DFT results

Task: estimate the rVV10 result for CdPSeO2 in C2/m, no. 12.
Answer: formation energy per atom -1.21 eV atom⁻¹

Q: What does PET-OMat-S (machine-learned potential) give for CaLuZn4 in F-43m, no. 216?
A: The formation energy per atom is -0.27 eV atom⁻¹.

Q: What does EAM (force field) give for Ni5Al3 in Cmmm (+2% biaxial strain in the (100) plane) (remark: doubtful: it relaxed to a cell whose proportions differ from the given one's by over 8%)?
A: The mean atomic volume is 11.1 Å3/atom.

In the lab, CdS (P63mc) shows a volume of 25.12 Å³/atom (diffraction).
Task: estimate the MACE-MPA-0 (machine-learned potential) result for wurtzite CdS in P6_3mc, no. 186.
Answer: mean atomic volume 26.3 Å3/atom

Q: What does PET-OMat-S (machine-learned potential) give for CuPt2NiAl4 in Cmmm, no. 65 (remark: doubtful: it relaxed to a cell whose proportions differ from the given one's by over 8%)?
A: The mean atomic volume is 13.7 Å3/atom.

Task: estimate the HISS result for Y2ZnPd3 in R-3m, no. 166.
Answer: mean atomic volume 18.8 Å3/atom

Task: estimate the r2SCAN result for ScAsO4 in P2_1/c, no. 14.
Answer: formation energy per atom -2.40 eV atom⁻¹

Task: estimate the HSE06 result for Zn2Ge2Bi3As in C2, no. 5 (remark: without LO-TO splitting).
Answer: top zone-centre optical mode 239 cm-1

Task: estimate the HISS result for MgB2SiN4 in I-42m, no. 121.
Answer: calculated direct band gap 5.106 eV

Task: estimate the HSE12s result for CuGeAsTe in R3m, no. 160.
Answer: mean atomic volume 24.6 Å3/atom

In the lab, BN (F-43m) shows a band gap of 6.5 eV (cubic).
Task: estimate the r2SCAN50 result for BN in F-43m, no. 216.
Answer: calculated band-gap energy 8.84 eV

Q: What does WC give for Cu2GeO2 in C2/c, no. 15?
A: The electron effective mass is 0.50 m₀.

Task: estimate the r2SCAN result for Zr2GeC in R3m (on the lattice of Ti2GeC) (remark: without LO-TO splitting).
Answer: top zone-centre optical mode 699 cm-1

Q: What does PBEsol give for V6CoPd in Pm-3 (remark: doubtful)?
A: The electron-phonon coupling parameter is 0.810 and the electronic MFP λ_e (T = 300 K) is 1.456 nm.

Task: estimate the r2SCAN result for ZrPd4Pt4 in Cm, no. 8.
Answer: average distance between Pt and its 12 nearest neighbours 2.802 Å and average distance between Pd and its 12 nearest neighbours 2.802 Å

Task: estimate the r2SCAN result for CaGeTe2 in Pm.
Answer: formation energy per atom -0.95 eV atom⁻¹